Computed values

Calculations on BaGa₂Ge₂ in Cmcm with HSEsol yield a calculated band gap of 0.0 eV. When bulk ZnPS3 (C2/m) is measured, the band gap is 3.5 eV. Calculations on a sheet of ZnPS3 in P-1 (1 layer) with HSE06+D3 yield a calculated band gap of 4.3 eV.